At the PBEsol level, BiAl3O6 (space group R3) shows a computed lowest direct bandgap of 2.709 eV. According to LDA, Na2TaNbO6 (space group P4/mmm) has a computed band gap E$_g$ of 1.71 eV. At the WC level, HfO$_6$SnSr$_2$ (space group I4/m) (+2% uniaxial strain along [110]) (remark: without LO-TO splitting) shows a highest-frequency Γ mode without LO–TO splitting of 791 cm-1. According to r2SCAN, Cd$_3$PbSeTe$_4$Zn (space group C222) has an average electron effective mass of 0.20 m_0. At the r2SCAN+rVV10 level, BaHfO$_6$Sc$_2$ (space group R32) shows a computed lowest direct bandgap of 3.304 eV. At the PBE level, CaO$_8$Ta$_2$Zr (space group C2) (-1.5% biaxial strain in the (100) plane) shows a computed band gap E$_g$ of 3.56 eV. According to PBE, Li$_2$O$_6$TeZr (space group R3) (-1.6% biaxial strain in the (0001) plane) has an elastic strain energy of 4.265 meV/atom and a half-trace of the in-plane stress tensor (compression negative) of -3.643 GPa. According to HSE06, Al$_2$B$_2$P$_3$Sb (space group Fmm2) has a computed band gap E$_g$ of 0.51 eV. At the PBE+D3(BJ) level, TaPtAs2Br2 (space group Pm) (+0.5% uniaxial strain along [010]) shows a computed band gap E$_g$ of 0.00 eV. At the WC level, KNi2PBr (space group I4mm) (at 2 GPa) shows an electronic DOS in a window of about ±0.2 eV centered on the Fermi energy of 0.701 states/eV per atom. At the MACE-MPA-0 (machine-learned potential) level, MoP (space group I4$_1$md) (on the lattice of TaP) shows a softest optical mode frequency at q = 0 (negative if unstable) of 104.1 cm-1. At the LDA level, Cd$_2$SeTe (space group P3m1) shows a lattice parameter a of 4.398 angstrom, a cell length c of 7.206 angstrom, a theoretical density of 5.936 g/cc, a nearest-neighbor distance averaged over all atoms of 2.654 angstrom, a shortest Te–X distance (X in the first shell) of 2.745 angstrom and a maximum first-shell bond length around tellurium of 2.784 angstrom. At the PBE level, Nb6Co11B5 (space group C2/m) shows a maximum local spin moment of 1.270 Bohr magnetons. At the revPBE level, Cu2GePAs (space group P4mm) shows an electronic DOS in a window of about ±0.2 eV centered on the Fermi energy of 0.336 states/eV per atom. At the PW91 level, CuMg$_2$ (space group P6$_2$22) (remark: doubtful: it includes the strain energy of another functional's geometry) shows an E$_{form}$ of -0.12 eV per atom. Experimentally, CuMg2 (Fddd) has a formation enthalpy of -29.41 kJ/mol (calorimetry). According to PET-OMAD-S (machine-learned potential), B1 CV has an E$_{form}$ of -0.54 eV per atom. Measurements on it find a formation enthalpy of -105.1 kJ/mol (B1, 298 K). According to LDA, Nb2CN (space group Pm) (-3% biaxial strain in the (100) plane) has an electronic DOS in a window of about ±0.4 eV centered on the Fermi energy of 0.377 states/eV per atom. At the B3LYP level, SnGeS2Se2 (space group Pm) (+0.8% uniaxial strain along [001]) shows a computed band gap E$_g$ of 1.35 eV. At the PBE level, Ni$_2$PbRu (space group Fm$\bar{3}$m) shows an E$_{form}$ of 0.41 eV per atom. According to rSCAN, CoFe$_2$Ni (space group P4/mmm) has an E$_{form}$ of -0.09 eV per atom. According to PET-OMAD-S (machine-learned potential), C$_2$HfTa (space group R$\bar{3}$m) (+0.8% uniaxial strain along [1-100]) has an elastic strain energy of 0.830 meV/atom and a uniaxial tensile stress (negative in compression) of 2.896 GPa. At the PET-OMAD-S (machine-learned potential) level, MoP2 (space group C2/m) (+3% biaxial strain in the (001) plane, other dimensions held) shows an elastic strain energy of 30.06 meV/atom and a half-trace of the in-plane stress tensor (compression negative) of 10.40 GPa. At the rigid-ion Morse (force field) level, Zn2SnGeO6 (space group R3) (-1.5% biaxial strain in the (0001) plane) shows an elastic strain energy of 5.921 meV/atom and a half-trace of the in-plane stress tensor (compression negative) of -6.284 GPa. According to PET-OMat-S (machine-learned potential), KTiPCl (space group R3m) (-4.5% uniaxial strain along [0001]) has an elastic strain energy of 8.673 meV/atom and a uniaxial tensile stress (negative in compression) of -2.659 GPa.